* ScCu₂GaO₄ (P3̄m1): r2SCAN meta-GGA density 5.375 g/cm³, average nearest-neighbor distance ⟨dNN⟩ 1.888 Å, lattice parameter a 3.092 Å, c-axis length 11.41 Å, average distance from the Ga site to its 6 nearest neighbors 2.029 Å
* BeHg₂Zn₂S₅ (R3m): r2SCAN meta-GGA density 5.580 g/cm³, average nearest-neighbor distance ⟨dNN⟩ 2.303 Å, lattice parameter a 3.856 Å, c-axis length 48.63 Å, average distance from the Be site to its 4 nearest neighbors 2.244 Å
* SrYAu₂Ga₂ (P3̄m1): r2SCAN meta-GGA density 8.576 g/cm³, average nearest-neighbor distance ⟨dNN⟩ 2.848 Å, lattice parameter a 4.579 Å, c-axis length 7.568 Å, average distance from the Ga site to its 3 nearest neighbors 2.644 Å
* CrCoNi3 (Cm): r2SCAN meta-GGA density 8.713 g/cm³, average nearest-neighbor distance ⟨dNN⟩ 2.438 Å, lattice parameter a 7.794 Å, cell parameter along the b axis 3.557 Å, c-axis length 5.506 Å, lattice angle β of the conventional cell 134.2 °
* CuCN₂ (copper carbodiimide) (Cmcm): GGA-PBEsol density 4.342 g/cm³, average nearest-neighbor distance ⟨dNN⟩ 1.455 Å, lattice parameter a 3.138 Å, cell parameter along the b axis 5.449 Å, c-axis length 9.265 Å, average distance from the Cu site to its 6 nearest neighbors 2.110 Å [experimental value: a = 2.992, b = 6.178, c = 9.4 Å (diffraction, on the paper's own axes)]
* BaSi (barium monosilicide) (Imma): GGA-PBEsol density 4.971 g/cm³, average nearest-neighbor distance ⟨dNN⟩ 2.895 Å, lattice parameter a 3.915 Å, cell parameter along the b axis 5.171 Å, c-axis length 10.92 Å, average distance from the Si site to its 2 nearest neighbors 2.431 Å [experimental value: BaSi (Cmcm): density = 4.433 g/cm³ (X-ray)]
* NaZnCl₃ (Cmc2₁): rVV10 density 2.636 g/cm³, average nearest-neighbor distance ⟨dNN⟩ 2.373 Å, lattice parameter a 3.860 Å, cell parameter along the b axis 19.66 Å, c-axis length 6.465 Å, average distance from the Na site to its 5 nearest neighbors 2.740 Å
* YTi3Al8 (R3m): r2SCAN meta-GGA density 3.659 g/cm³, average nearest-neighbor distance ⟨dNN⟩ 2.730 Å, lattice parameter a 5.228 Å, c-axis length 25.79 Å, average distance from the Ti site to its 16 nearest neighbors 3.094 Å
* TiVC (R3̄m): r2SCAN meta-GGA density 5.111 g/cm³, average nearest-neighbor distance ⟨dNN⟩ 2.042 Å, lattice parameter a 2.997 Å, c-axis length 27.78 Å, average distance from the V site to its 3 nearest neighbors 2.015 Å
* InAl₃AsP₃ (R3m): r2SCAN meta-GGA density 3.376 g/cm³, average nearest-neighbor distance ⟨dNN⟩ 2.404 Å, lattice parameter a 3.982 Å, c-axis length 39.08 Å, average distance from the P site to its 4 nearest neighbors 2.439 Å
* LuZrF₆ (Fm3̄m): r2SCAN meta-GGA density 4.138 g/cm³, average nearest-neighbor distance ⟨dNN⟩ 2.109 Å, lattice parameter a 8.482 Å, average distance from the Lu site to its 6 nearest neighbors 2.136 Å
* Li₃AlGa₂O₆ (C2/m): GGA-PBEsol density 4.567 g/cm³, average nearest-neighbor distance ⟨dNN⟩ 1.984 Å, lattice parameter a 4.984 Å, cell parameter along the b axis 8.632 Å, c-axis length 5.068 Å, lattice angle β of the conventional cell 109.2 °